First-principles data

Task: estimate the PBEsol result for SrCaPd2Ag2 (Imm2).
Answer: aggregate shear-wave velocity VS 2.095 km s⁻¹ and Debye temperature (elastic) 256.1 K

Q: What does LDA give for CuAg4Au3Al (Cm, monoclinic)?
A: The density of states within about 0.4 eV of the Fermi energy is 0.283 states/eV per atom.

Task: estimate the r2SCAN result for Cr2RhN(11-20) surface (R3m, rhombohedral) (5.4 Å film) (remark: doubtful).
Answer: mean nearest-neighbor separation 1.979 Å, film thickness measured between the outermost atomic centers 4.372 Å and shortest nearest-neighbor distance 1.792 Å

Q: What does HSE12s give for Hf2ZrCoCu2Al3(010) surface (Amm2, orthorhombic) (16.7 Å film)?
A: The calculated band gap is 0.00 eV.

Task: estimate the HISS result for Ni7Zn (Fm-3m, cubic) (remark: doubtful: the cells may be in different spin or electronic states, so their differences needn't come from the stated change).
Answer: maximum site-projected spin moment 1.036 μ_B

Task: estimate the HSEsol result for a neutral Al antisite on the Mg site in Mg3Al2Se6 (R3, rhombohedral) (33-atom cell) (remark: doubtful: the moment doesn't fit the electron count, so bands are partly filled on this k-mesh).
Answer: calculated widest DOS gap near the Fermi level EF 2.298 eV, calculated E_gap (HOMO-LUMO) 0.000 eV, total spin magnetic moment of the cell 0.503 μ_B and maximum site-projected spin moment 0.115 μ_B

Task: estimate the LDA result for FeB-type ZrGe.
Answer: density of states within about 0.4 eV of the Fermi energy 0.323 states/eV per atom

Q: What does optB86b-vdW give for Ni substituting for Nb in 2H-NbS2 (P63/mmc) (1 in 8) (remark: doubtful: the cells may differ in a second way, such as a distortion that only some of them made, so their differences needn't come from the stated change)?
A: The density of states within about 0.4 eV of the Fermi energy is 0.561 states/eV per atom.

Task: estimate the PET-OMat-S (machine-learned potential) result for SrMg2PtSi(100) surface (I4mm, tetragonal) (8.8 Å film).
Answer: surface energy per unit area 0.89 J/m^2

Task: estimate the PBEsol result for FeCo4Pt(10-10) surface (P6/mmm, hexagonal) (10.4 Å film).
Answer: mean nearest-neighbor separation 2.325 Å, film thickness measured between the outermost atomic centers 8.986 Å and shortest nearest-neighbor distance 2.200 Å

Measurements on undoped Rb2CdSe2O6 (R-3m) find a band gap of 4.75 eV (powder, UV-vis diffuse reflectance).
Q: What does B3LYP give for Sb substituting for Se in Rb2CdSe2O6 (R-3m) (1 in 6)?
A: The calculated widest DOS gap near the Fermi level EF is 2.862 eV, the calculated E_gap (HOMO-LUMO) is 2.199 eV, the total spin magnetic moment of the cell is 1 μ_B and the maximum site-projected spin moment is 0.182 μ_B.

Q: What does MACE-MPA-0 (machine-learned potential) give for PbCl2-type EuCl2(010) surface (6.6 Å film)?
A: The surface energy per unit area is 0.25 J/m^2.

Task: estimate the rVV10 result for a neutral O-site vacancy in MnS2O6F2 (P-3, trigonal) (33-atom cell, from the pure elements).
Answer: E_f 2.25 eV

Task: estimate the HSE12s result for ordered MnSi1.5Ge0.5 (Amm2, orthorhombic) (remark: doubtful: it includes the strain energy of another functional's geometry).
Answer: mixing energy relative to MnSi2 and MnGe2 in the I4/mmm structure 62.97 meV per atom

Q: What does r2SCAN give for YSc2Al(110) surface (P4mm, tetragonal) (11.7 Å film)?
A: The electron work function is 3.11 eV.

Task: estimate the mBEEF result for Mg2PdAl (P6_3/mmc, hexagonal).
Answer: calculated band gap 0.00 eV